(11-20)-oriented W2MoCrN4 surface (P-6m2, hexagonal), 7.0 Å thick by r2SCAN+rVV10 => electron work function 4.5 eV
(001)-oriented SrYO surface (C2/m, monoclinic), 7.8 Å thick by PBEsol => electron work function 2.6 eV
(110)-oriented Cr4Rh4Ni5 surface (I4/m, tetragonal), 13.0 Å thick by r2SCAN => electron work function 4.2 eV
(001)-oriented Au6Ag5Ge surface (Immm, orthorhombic), 18.3 Å thick by HSE06 => electron work function 4.4 eV
(010)-oriented YNbN2 surface (Pnma, orthorhombic), 4.9 Å thick by vdW-DF3-opt1 => electron work function 3.5 eV
PdCd, (110) film, about 11 Å thick, with Hg for the outermost Cd by WC (remark: doubtful) => electron work function 4.5 eV
(311)-oriented L12 Ni3Si surface, 4.2 Å thick by PBEsol => electron work function 5.0 eV
(100)-oriented TiCo8 surface (I4/mmm, tetragonal), 11.2 Å thick by PBEsol => electron work function 4.6 eV
(100)-oriented Sr5Ca2 surface (C2/c, monoclinic), 9.1 Å thick by r2SCAN => electron work function 2.5 eV
(100)-oriented TiAlN surface (I-4m2, tetragonal), 4.2 Å thick by HSEsol => electron work function 3.3 eV
(110)-oriented CaScAu4 surface (P4/mmm, tetragonal), 10.1 Å thick by r2SCAN => electron work function 3.6 eV
(101)-oriented Zr3NbPd2 surface (P4/mmm, tetragonal), 12.7 Å thick by BEEF-vdW => electron work function 4.1 eV
PtAu3In2 (C2/m), (100) surface, 6.3 Å film by r2SCAN => electron work function 4.5 eV
NbRuNiAl (F-43m), (110) surface, 6.4 Å film by HISS => electron work function 4.4 eV
SrRh2Bi2 (P21/m), (010) surface, 9.5 Å film by TM (remark: doubtful: the cells may differ in a second way, such as a distortion that only some of them made, so their differences needn't come from the stated change) => electron work function 3.8 eV
(100)-oriented GdScSi surface (I4/mmm, tetragonal), 8.3 Å thick by PBEsol+SOC => electron work function 3.3 eV
(110)-oriented Sc5As4Se surface (I4/m, tetragonal), 6.0 Å thick by r2SCAN+D3(BJ)-ATM => electron work function 3.8 eV
Pt2Cu (I4/mmm), (001) surface, 22.3 Å film by HSE12 => electron work function 5.9 eV
SrAg2GaSi, (100) thin film, thickness ≈ 9 Å, indices referred to the ordered cell by r2SCAN => electron work function 3.5 eV
(101)-oriented V5Se4 surface (I4/m, tetragonal), 9.2 Å thick by r2SCAN (remark: doubtful: the cells may differ in a second way, such as a distortion that only some of them made, so their differences needn't come from the stated change) => electron work function 4.3 eV
(110)-oriented MoRu3Al2 surface (P4/mmm, tetragonal), 8.4 Å thick by LDA => electron work function 4.8 eV
(11-20)-oriented BaAuSn surface (P-6m2, hexagonal), 12.2 Å thick by PBEsol => electron work function 3.5 eV
(001)-oriented tetragonal FeSi2 surface, 10.2 Å thick by optB88-vdW => electron work function 5.8 eV; vs experiment: FeSi2 (Cmce): work function 4.7 eV (film, ultraviolet photoelectron spectroscopy)
(100)-oriented LaIrZn surface (Pnma, orthorhombic), 10.6 Å thick by PBEsol => electron work function 4.1 eV
CrMnSe4 (P2/m), sheet, 1 layer by r2SCAN+rVV10 => electron work function 5.9 eV
(110)-oriented OsAl2 surface (I4/mmm, tetragonal), 8.9 Å thick by HSE12 (remark: doubtful) => electron work function 4.4 eV
(010)-oriented NbMo5 surface (C2/m, monoclinic), 6.7 Å thick by WC => electron work function 4.4 eV
(111)-oriented AuAg3In8 surface (Pm-3m, cubic), 11.4 Å thick by PBEsol (remark: doubtful) => electron work function 4.1 eV
(0001)-oriented Ta2W3 surface (R-3m, rhombohedral), 13.9 Å thick by r2SCAN => electron work function 4.0 eV
TaCu2 (P6/mmm), (11-20) surface, 10.5 Å film by r2SCAN => electron work function 5.1 eV
YNpSb2 (P4/mmm), (110) surface, 6.1 Å film by MS1 => electron work function 4.0 eV
(101)-oriented Ba9In4 surface (I4/m, tetragonal), 10.8 Å thick by LDA => electron work function 0.7 eV